crystal; space group; method; net magnetization [μB per atom]; experiment
GdAg6O8Cl; Fm-3m; r2SCAN meta-GGA; 0.42; -
Na2CoSi4O10; P-1; r²SCAN+U; 0.18; -
TiBr2; P-3m1; r²SCAN+U+rVV10; 0.00; -
Cs2FeTiS4; Fddd; r²SCAN+rVV10; 0.00; -
Co2RhGa3; P4/mmm; r2SCAN meta-GGA; 0.00; -
GaCrTe3; P2_1/m; r²SCAN+rVV10; 0.00; -
Ba3CoTa2O9; P-3m1; r²SCAN+U; 0.00; saturation moment per atom = 0.1033 μB (hexagonal (trigonal) triple perovskite, powder, 2.1 K, magnetisation isotherm)
RbCuInF6; Imma; r²SCAN+U; 0.00; -
MnAgZn2; P4/mmm; r2SCAN meta-GGA; 0.00; -
CuPd2PtO6; Cmmm; r2SCAN meta-GGA; 0.09; -
Na2Co(NO3)4; P21/c; r²SCAN+U; 0.16; -
CsMnPuF6; P312; r²SCAN+U; 0.00; -
TlCuOsO5; C2/c; r²SCAN+U; 0.00; -
Ca2TaWO6; P2_1/c; r²SCAN+U; 0.00; -
RbBa2Ni2F11; I4/mmm; r²SCAN+U; 0.00; -
Sr2Rh4InBi3; P-4m2; r2SCAN meta-GGA; 0.00; -
K3LiPu2Se6; C2/m; r²SCAN+rVV10; 0.67; -
YCo3; R-3m; r2SCAN meta-GGA; 0.00; YCo3 (phase not stated): saturation moment per atom = 0.38 μB (4.2 K, crystalline compound)
Na4PuMo4O16; I41/a; r²SCAN+U; 0.16; -
FeVTe4; Pmn21; r²SCAN+rVV10; 0.14; -
Sr4Al3Sn; Pmm2; r2SCAN meta-GGA; 0.08; -
EuIr2Si2; I4/mmm; r2SCAN meta-GGA; 0.00; -
MnNi7As2Te2; I4/mmm; r2SCAN meta-GGA; 0.36; -
TaMn2Pt3; P4/mmm; r2SCAN meta-GGA; 0.00; -